Formula & Symmetry & System & experiment & Method & Remark & Result \\
\hline
potassium zinc mercury chloride (K4ZnHgCl8) & Pm, no. 6 & - & - & HSE06@PBE & - & calculated band gap 4.5 eV \\
tantalum tungsten carbide (Ta4WC5) & I4/m, no. 87 & uniaxial strain ε = +4.5% along [001] & - & DFT-PBE & - & mean transverse strain -0.729 % \\
magnesium mercury sulfide (MgHg3S4) & Pm, no. 6 & - & - & DFT-r2SCAN & - & mean electron mass 0.07 m_e \\
MnB2 & P6/mmm & -3.6% biaxial strain in the (11-20) plane, other dimensions held & unstrained MnB2 (P6/mmm): ordered moment = 2.6 μB (for Mn, by neutron diffraction) & AM05 & not the ground state & density of states within about 0.2 eV of the Fermi level 0.318 states/eV per atom; mean Fermi velocity 4.965 10⁵ m/s; spin polarisation near the Fermi level -3.24 %; largest spin moment on one atom 1.550 μB \\
VHfS4 & C2/m & - & - & DFT-r2SCAN & - & net moment 0.2 μB/atom \\
GeSi5 & P2/m, no. 10 & 3 GPa & - & SevenNet-0 (machine-learned potential) & without LO-TO splitting & top optical phonon 418 cm-1 \\
SnPbSeTe & P4/mmm, no. 123 & - & - & PET-OMAD-S (machine-learned potential) & - & volume 30 Å³/atom \\
Co3NiCu3Hg intermetallic & P-6m2, no. 187 & - & - & PET-OMat-S (machine-learned potential) & - & volume 13 Å³/atom \\
Ba2ZnMoO6 & Fm-3m & - & - & DFT-r2SCAN & - & energy of formation -2.6 eV/atom \\
strontium hafnium titanium oxide (Sr2HfTiO6) & Fm-3m, no. 225 & (111)-plane biaxial strain: +0.8% & - & DFT-PBE & - & energy relative to the unstrained cell 1.494 meV/atom; mean in-plane stress, positive in tension 2.470 GPa \\
Sn2SeTe & R-3m, no. 166 & uniaxial strain ε = +3% along [1-100] & - & DFT (LDA) & - & volume 28 Å³/atom \\
NaBiS2 & R-3m & - & - & DFT-PBE & - & volume 24 Å³/atom \\